DFT results

[DFT (r2SCAN)] Ba5Bi2O2 (C2/m): ρ_calc = 6.58 g/cm³, E_hull (compound itself excluded from the hull) = 277 meV/atom, energy of cohesion = 3.92 eV atom⁻¹, electronic DOS g(E_F) = 0.25 per eV per atom
[DFT (r2SCAN)] Zr2Se2S (C2/m): K_0 = 77 GPa
[the Boltzmann equation for a metal (on r2SCAN's electron-phonon coupling, with PBEsol's spin-orbit correction)] TaNb2C2 (C2/c), spin-orbit: if heavy: ρ_ph(300 K) from r2SCAN with any SOC correction = 21.70 micro-ohm cm, phonon-limited resistivity at 300 K along the most conductive direction (r2SCAN, with any spin-orbit correction) = 10.92 micro-ohm cm, ratio of worst-direction to best-direction resistivity in r2SCAN, after any SOC correction = 4.37, conduction-electron mean free path at 300 K calculated with r2SCAN plus any correction for spin-orbit interaction = 7.3 nm, τ_Drude(300 K) = 13.0 fs, line resistivity at 8 nm linewidth and 300 K (square cross-section, r2SCAN with any spin-orbit coupling correction) = 39.9 micro-ohm cm
[hybrid DFT (HSE06)] HfGe2O6 (P4_2/mnm): mean atomic volume = 10.4 Å³/atom
[r2SCAN+rVV10] Al2TeSe4 (I4/m), (101) surface: E_surf = 0.46 J m⁻²
[DFT (PBEsol)] Bi24Nb2O41 (P222): net magnetic moment μ = 0.00 Bohr magnetons per atom
[AMSET without the carriers' screening of phonons (r2SCAN's bands fitted to HSE06's, with spin-orbit coupling)] Na2ZrS3 (C2/m): fraction of electron scattering due to polar phonons in the pure crystal at 600 K = 98 %, ratio of the maximum n-type power factor along the best axis to the worst-axis power factor at the same carrier concentration (AMSET, 600 K) = 1.2, maximum n-type power factor along the best axis at 600 K (AMSET) = 4.7 μW/(cm K²), electrical conductivity at an electron concentration of 10¹⁹ cm⁻³ and 600 K (AMSET) = 7 S/cm, μ_e (n = 10¹⁹ cm⁻³, 600 K, AMSET) = 4 cm² V⁻¹ s⁻¹
[hybrid DFT (HSE06)] MgCN2 (R-3m): theoretical band gap = 5.08 eV
[r2SCAN+rVV10] CsBaBr3 (R3c): net magnetic moment μ = 0.00 Bohr magnetons per atom
[hybrid DFT (HSE06)] Gd2H4S (R-3m): birefringence at 193 nm from the HSE06 band structure = 0.268, real part of the complex refractive index at 193 nm from HSE06 bands = 2.56
[anisotropic Eliashberg theory in r2SCAN] ErTl (Cmcm): superconducting transition temperature from anisotropic Eliashberg theory with the r2SCAN functional = 0.4 K
[DFT (r2SCAN)] CaMg2Sb2 (P-3m1): formation energy per atom = -0.89 eV atom⁻¹
[AMSET without the carriers' screening of phonons (r2SCAN's bands fitted to HSE06's, with spin-orbit coupling)] Cu2ZnGeSe2S2 (Pmn2_1): fraction of electron scattering due to polar phonons in the pure crystal at 600 K = 93 %, ratio of the maximum n-type power factor along the best axis to the worst-axis power factor at the same carrier concentration (AMSET, 600 K) = 2.1, maximum n-type power factor along the best axis at 600 K (AMSET) = 8.9 μW/(cm K²), electrical conductivity at an electron concentration of 10¹⁹ cm⁻³ and 600 K (AMSET) = 200 S/cm, μ_e (n = 10¹⁹ cm⁻³, 600 K, AMSET) = 125 cm² V⁻¹ s⁻¹
[DFT (r2SCAN)] Mo2B3 (P6_3/mmc): relative width of the superconducting gap distribution on the Fermi surface in r2SCAN, with any spin-orbit coupling correction = 38 %, defect-free London length λ_L calculated with r2SCAN, including the spin-orbit correction if any = 48 nm, ξ_clean (r²SCAN, incl. spin-orbit coupling correction, if any) = 40 nm, product λ⟨ω²⟩ of EPC constant and mean square phonon frequency in r2SCAN, with any SOC correction = 1233 meV², logarithmic average phonon frequency ω_log = 29.8 meV
[r2SCAN+U] CrVO4-III: site magnetic moment (max.) = 2.38 Bohr magnetons, magnetisation μ_0M = 0.00 T, E(lowest non-FM order) − E(FM) = -8 meV per magnetic atom [expt.: ordered moment = 2.1 μB (powder, for Cr, 4.2 K, low-resolution neutron diffraction)]
[DFT (r2SCAN)] Ca2AgCoN2 (Pmmm): mean atomic volume = 16.1 Å³/atom